Simulation summary

| Formula | Space group | System | Theory | Remark | Result | experiment |
|---|---|---|---|---|---|---|
| Co<sub>2</sub>Ir | #140 | - | r2SCAN | - | magnetic moment 1.54 Bohr magnetons per atom | - |
| WS<sub>2</sub> | #194 | +2.4% equibiaxial strain in (0001) | PBEsol | - | theoretical bandgap 0.76 eV | unstrained WS2 (2H, P63/mmc): band gap = 1.3 eV (indirect) |
| C15 Al<sub>2</sub>Ca | #227 | - | revTPSS | - | DOS near E<sub>F</sub> (about ±0.2 eV) 0.464 states/eV per atom | - |
| ordered Cd<sub>0.5</sub>Zn<sub>0.5</sub>Te | #8 | - | HSE06@PBE | - | theoretical bandgap 1.62 eV | - |
| Cd<sub>3</sub>STe<sub>2</sub> | #8 | under biaxial strain of +2.4% in the (001) plane, other dimensions fixed | HSE06@PBE | - | theoretical bandgap 0.82 eV | - |
| RuCoNi2 | Cc | +1.2% uniaxial strain along [100] | PBE | - | magnetic moment 0.76 Bohr magnetons per atom | - |
| Al<sub>4</sub>N<sub>3</sub>P | #6 | - | PBE | - | direction-averaged hole mass m<sub>h</sub> (harmonic mean) 0.401 m_0; Hill-averaged shear modulus G<sub>H</sub> 83.21 GPa; Hill-averaged Young's modulus 210.0 GPa | - |
| rock-salt BaTe | - | - | MACE-MPA-0 (machine-learned potential) | - | longitudinal sound speed in the polycrystalline material 3.363 km/s; shear sound speed (polycrystalline) 1.953 km/s; θ<sub>D</sub> from the mean sound velocity 182.2 K | - |
| Ge<sub>4</sub>SSe<sub>2</sub>Te | #25 | - | MACE-MPA-0 (machine-learned potential) | - | min. optical phonon freq. at Γ (imag. as negative) -92.41 cm^-1 | - |
| ordered InGa₀.₅Al₀.₅O₃ | P6̄m2, #187 | uniaxially strained by +2.25% along [0001] | PBEsol | - | min. optical phonon freq. at Γ (imag. as negative) 84.29 cm^-1; average electronic part of the relative permittivity 4.269; n<sub>∞</sub> (orientational average) 2.066; extraordinary minus ordinary refractive index -0.010 | - |
| InTiBi<sub>2</sub>O<sub>6</sub> | #38 | - | PBEsol | - | crystal density 7.862 g/cc; average nearest-neighbor distance ⟨d<sub>NN</sub>⟩ 1.987 angstrom; lattice constant a 7.826 angstrom; b-axis lattice constant 5.885 angstrom; cell length c 6.205 angstrom; ⟨d⟩ from the In site to its 6 NNs 2.165 angstrom | - |
| NbGaSe<sub>4</sub> | #10 | -0.8% equibiaxial strain in (100) | PBE+D3(BJ) | - | DOS near E<sub>F</sub> (about ±0.2 eV) 0.332 states/eV per atom; strain energy per atom 0.791 meV atom⁻¹; ⟨σ<sub>∥</sub>⟩ (tension positive) -0.770 GPa | - |
| NbAlC<sub>2</sub> | #186 | - | WC | - | theoretical bandgap 0.48 eV | - |
| LiC | #71 | under uniaxial strain of -1.5% in the [001] direction | PBE | - | lattice constant a 3.642 angstrom; b-axis lattice constant 4.852 angstrom; cell length c 5.305 angstrom; crystal density 1.343 g/cc; average nearest-neighbor distance ⟨d<sub>NN</sub>⟩ 1.729 angstrom; shortest Li–neighbor distance in the first coordination shell 2.199 angstrom | LiC (Immm): a = 3.656, b = 4.834, c = 5.442 Å (single crystal, powder X-ray diffraction, on the paper's own axes); unstrained LiC (orthorhombic, Immm): density = 1.31 g/cm³ (X-ray) |
| Ti<sub>2</sub>ZnMgO<sub>6</sub> | #15 | - | PBEsol | doubtful | direction-averaged hole mass m<sub>h</sub> (harmonic mean) 4.119 m_0 | - |
| VCo2Al | Fm-3m | - | LDA | - | theoretical bandgap 0.00 eV | - |
| In<sub>6</sub>Se<sub>5</sub>S | - | sheet, uniaxial strain ε<sub>xx</sub> = -2%, x ∥ shortest lattice vector | PBE+D3(BJ) | doubtful | direction-averaged hole mass m<sub>h</sub> (harmonic mean) 4.359 m_0 | - |
| SnHfS<sub>4</sub> | #156 | +0.75% [1-100]/[11-20] shear strain | HSE06@PBE | - | theoretical direct band gap 2.675 eV | - |
| YInSc5N7 | Cm | - | PBEsol | - | volume per atom 11.8 Å3/atom | - |
| cinnabar-type HgO | - | - | PBE+D3(BJ) | doubtful | average nearest-neighbor distance ⟨d<sub>NN</sub>⟩ 2.072 angstrom; closest interatomic contact involving mercury 2.072 angstrom | - |
| WTiO<sub>5</sub> | #107 | 5 GPa | PBE | - | volumetric change -3.767 % | - |
| Al<sub>2</sub>Ga | #164 | -2.4% equibiaxial strain in (0001) | LDA | doubtful: the k-mesh, or the interpolation on it, may be too coarse | ⟨σ<sub>∥</sub>⟩ (tension positive) -2.782 GPa | - |
| ordered W<sub>0.5</sub>Mo<sub>0.5</sub>O<sub>3</sub> | #103 | 7.5 GPa | PBEsol | - | volume per atom 12.4 Å3/atom | - |
| Zn<sub>2</sub>Mg<sub>2</sub>TeSe<sub>3</sub> | #42 | +1.5% equibiaxial strain in (001) | PBE | - | volume per atom 27.1 Å3/atom | - |
| WSiC<sub>2</sub> | #186 | -3% equibiaxial strain in (0001) | PBE | - | DOS near E<sub>F</sub> (about ±0.2 eV) 0.456 states/eV per atom; strain energy per atom 35.01 meV atom⁻¹; ⟨σ<sub>∥</sub>⟩ (tension positive) -16.23 GPa | - |
| H<sub>4</sub>GaNF<sub>4</sub> | #140 | - | PBE+D3(BJ) | - | heat of formation -1.62 eV/atom | - |
| LuYLa<sub>2</sub>O<sub>6</sub> | #6 | under uniaxial strain of -2% in the [001] direction | PBE | - | longest La bond length in the first coordination shell 2.775 angstrom; average Poisson strain 1.337 % | - |
| TeMoO<sub>6</sub> | - | sheet | PBEsol | - | DOS near E<sub>F</sub> (about ±0.2 eV) 0.645 states/eV per atom | - |
| Mo4S4Se3Te | Pm | - | r2SCAN | - | direction-averaged hole mass m<sub>h</sub> (harmonic mean) 0.963 m_0 | - |
| GaS | - | sheet | PBEsol | - | conduction band minimum below the vacuum level 3.79 eV | - |
| NbSiC<sub>2</sub> | #6 | - | LDA | - | DOS near E<sub>F</sub> (about ±0.4 eV) 0.325 states/eV per atom | - |
| HfZrCl8 | P2 | +2% biaxial strain in the (100) plane | LDA | - | theoretical bandgap 3.51 eV | - |